| Formula | Space group | System | Functional | Remark | Result | measured |
|---|---|---|---|---|---|---|
| tetragonal V₂Se₅ | #139 | pressurized to 3 GPa | PET-OMat-S (machine-learned potential) | - | average volume per atom 33 Å³ per atom | - |
| monoclinic PtPdCo₂ | #12 | - | EAM (force field) | - | Hill-averaged shear modulus G_H 66.84 GPa; Young's modulus (Voigt–Reuss–Hill average) 182.4 GPa; Poisson's ratio (Voigt–Reuss–Hill average) 0.364; longitudinal wave speed c_L in a polycrystal 4.836 km/s; S-wave velocity of the polycrystalline material 2.235 km/s; θ_D from the mean sound velocity 318.7 K | - |
| trigonal InAl₂P₂As | #156 | - | optB88-vdW | - | orientationally averaged effective hole mass (harmonic average) 0.246 mₑ | - |
| orthorhombic AlSb | #63 | - | GGA-PBE | - | average volume per atom 25 Å³ per atom | AlSb (F-43m): volume 28.86 Å³/atom (diffraction) |
| monoclinic Ta₅NbV₂C₈ | #10 | uniaxial strain ε = +0.5% along [100] | r²SCAN | - | mean density of states in a window of roughly ±0.4 eV centred on E_F 0.373 states/eV per atom; strain energy per atom 0.440 meV atom⁻¹; uniaxial stress σ (positive in tension) 2.706 GPa | - |
| orthorhombic HfGeO₄ | #65 | - | rSCAN | - | average volume per atom 11 Å³ per atom | HfGeO4 (I41/a): volume 10.34 Å³/atom (diffraction) |
| WMoTe₄ | - | ultrathin sheet | HSEsol | doubtful: this k-mesh is coarse for a metal | electron work function 4.7 eV | - |
| orthorhombic GeSiO₄ | #65 | - | TPSS | - | average volume per atom 9 Å³ per atom | - |
| trigonal Re₂S₃Se | #156 | at the lattice parameters of W₂S₃Se | GGA-PBE | - | mean density of states in a window of roughly ±0.2 eV centred on E_F 0.789 states/eV per atom; near-E_F spin polarization 17.74 %; highest spin magnetic moment among all atomic sites 0.378 Bohr magnetons | - |
| CdHg2SeTe2 | P3m1 | - | GGA-PBE | - | elastic stiffness constant C44 10.94 GPa; Poisson's ratio (Voigt–Reuss–Hill average) 0.344; longitudinal wave speed c_L in a polycrystal 2.809 km/s; S-wave velocity of the polycrystalline material 1.371 km/s; θ_D from the mean sound velocity 140.1 K | - |
| Y₂CdS₄ thiospinel | - | +0.5% (001) biaxial strain | GGA-PBEsol | - | electron effective mass m* 0.22 mₑ | - |
| monoclinic MoNbTi₂O₈ | #12 | - | GGA-PBEsol | - | shortest bond length from Mo to its first coordination sphere 1.986 Å; maximum first-shell Mo–neighbour separation r_max 2.029 Å | - |
| monoclinic TiGeSi | #15 | -1.6% (001) biaxial strain | GGA-PBEsol | - | lattice parameter a 4.804 Å; unit cell dimension b 8.232 Å; unit cell dimension c 4.950 Å; ρ_calc 5.759 g/cm^3; average nearest-neighbor distance 2.561 Å; shortest bond length from Si to its first coordination sphere 2.551 Å | - |
| Nb2CN | P4/mmm | -0.5% biaxial strain in the (001) plane | GGA-PBEsol | - | mean density of states in a window of roughly ±0.2 eV centred on E_F 0.425 states/eV per atom; average v_F 7.951 10⁵ m/s; strain energy per atom 1.397 meV atom⁻¹; average in-plane normal stress (+ tensile, − compressive) -3.885 GPa | - |
| MgHgZnTe3 | Imm2 | -2% uniaxial strain along [010] | LDA | - | electron effective mass m* 0.06 mₑ | - |
| rhombohedral WMoS₃Se | #160 | -1.5% (0001) biaxial strain | GFN1-xTB (tight binding) | - | electron effective mass m* 0.86 mₑ | - |